Computed values

HSE06 gives Sc₂ZrGaC (space group P4/mmm) (using the Sc₂TiGaC cell parameters) a frequency of the lowest Γ-point optical mode (negative values denote imaginary frequencies) of 143.8 cm^-1. HSE06+D3(BJ) gives Bi4Se2S (space group R-3m) (at 1.5 GPa) a cell volume per atom of 27.2 Å³ per atom. PBEsol gives Sr₃Sc₂Cu₂O₅S₂ (space group I4/mmm) a cell volume per atom of 14.9 Å³ per atom. In the lab, it shows a volume of 15.42 Å³/atom (diffraction). r²SCAN+D3(BJ) predicts that RbScF₂BrCl (space group I4/mmm) has an orientationally averaged electronic relative permittivity ε_r,∞ of 2.695, a mean long-wavelength refractive index of 1.642 and a n_e − n_o of 0.155. PBEsol gives CdZnSi₂P₄ (space group I-4) a ΔE_f of -0.26 eV/atom. PBEsol predicts that Hg₅SSe₄ (space group R3m) (remark: without LO-TO splitting) has an ω_max(Γ) of 246 cm^-1. SOGGA predicts that Hg5SSeTe3 (space group R3m) (+2% uniaxial strain along [0001]) (remark: without LO-TO splitting) has an ω_max(Γ) of 243 cm^-1. MN15-L predicts that Li₂AcAlTeSe₂S (space group P1) (remark: doubtful) has a CBM effective mass of 0.75 m₀.